Co2Si (P63/mmc) by GGA-PBEsol → lattice parameter a 3.847 Å, unit-cell edge length c 4.826 Å, mass per unit volume 7.837 g/cm3, mean distance to the closest neighbouring atom 2.285 Å, smallest first-neighbour distance of cobalt 2.221 Å, longest Co bond length in the first coordination shell 2.528 Å; vs measured: Co2Si (Pnma): density = 7.46 g/cm³ (X-ray)
Cd2SSe (P-4m2), +2% uniaxial strain along [100] by GGA-PBE → total energy per atom referenced to zero strain 1.403 meV per atom, σ (uniaxial, tension positive) 0.889 GPa
scandium indium gallium oxide (Sc2InGaO6) (R3, No. 146) by MACE-MPA-0 (machine-learned potential) → Hill shear modulus 71.56 GPa, Hill-averaged Young's modulus 187.8 GPa, C11 287.1 GPa, C12 141.1 GPa, C13 102.8 GPa, C33 246.1 GPa
indium nickel zirconium fluoride (InNiZrF7) (Cmcm, No. 63) by PBE+U → max. atomic spin moment m_s 1.860 Bohr magnetons
Ti2SiPb (P-6m2), -1.5% biaxial strain in the (0001) plane by GGA-PBE → average DOS within approximately ±0.2 eV of the Fermi level 0.741 states/eV per atom, total energy per atom referenced to zero strain 4.100 meV per atom, mean in-plane stress σ_∥ (positive = tensile) -1.300 GPa
LaYO3 (P3m1), -3.6% biaxial strain in the (0001) plane, other dimensions held by GGA-PBEsol → total energy per atom referenced to zero strain 48.81 meV per atom, mean in-plane stress σ_∥ (positive = tensile) -15.84 GPa
vanadium boride (VB) (Fm-3m, No. 225) by GGA-PBEsol → C44 104.9 GPa, VRH Poisson's ratio 0.246, isotropic aggregate V_P 9.180 km s⁻¹, speed of sound (shear waves, polycrystal) 5.326 km s⁻¹, Debye temperature (elastic) 828.6 K
ordered W0.25Mo0.75S2 (Pmm2, No. 25), biaxial ε_∥ = +2%, (010) plane by r²SCAN+D3(BJ) → lattice parameter a 3.233 Å, length of lattice vector b 12.25 Å, unit-cell edge length c 5.598 Å, mass per unit volume 5.455 g/cm3, mean distance to the closest neighbouring atom 2.414 Å, smallest first-neighbour distance of tungsten 2.409 Å
Cr2F3Cl3, freestanding sheet, uniaxially strained in-plane by +0.8%, normal to a shortest lattice vector by GGA-PBEsol → mean distance to the closest neighbouring atom 2.088 Å, thickness excluding van der Waals radii 2.343 Å, smallest first-neighbour distance of chromium 1.959 Å, longest Cr bond length in the first coordination shell 1.962 Å, transverse in-plane strain ε_trans -0.278 %
rock-salt AgBr (Fm-3m), started as rocksalt by r²SCAN → cell volume per atom 24.2 Å³/atom; vs measured: volume = 24.04 Å³/atom (diffraction)
magnesium tin nitride (MgSnN2) (R3m, No. 160) by PW91 → C44 42.40 GPa
strontium titanium niobium oxide (Sr2TiNbO6) (P4/mmm, No. 123), biaxial ε_∥ = -3%, (001) plane by GGA-PBE → strain along the (001) plane normal 1.877 %
Zn2Hg2Se3Te (Pm), +2.4% uniaxial strain along [100] by GGA-PBEsol → calculated VBM–CBM gap 0.00 eV
rock-salt CaS by GGA-PBE → lattice parameter a 5.710 Å, mass per unit volume 2.574 g/cm3, mean distance to the closest neighbouring atom 2.855 Å, smallest first-neighbour distance of sulfur 2.855 Å, longest S bond length in the first coordination shell 2.855 Å; vs measured: a = 5.69 Å (cubic), density = 2.602 g/cm³ (oldhamite, X-ray)
lithium titanium molybdenum oxide (Li2TiMoO6) (R-3, No. 148) by TPSS (remark: doubtful: it includes the strain energy of another functional's geometry) → E_form -2.32 eV/atom
AlBP2 (P-6m2, No. 187) by r²SCAN+SOC (remark: doubtful: it includes the strain energy of another functional's geometry) → E_form 0.35 eV/atom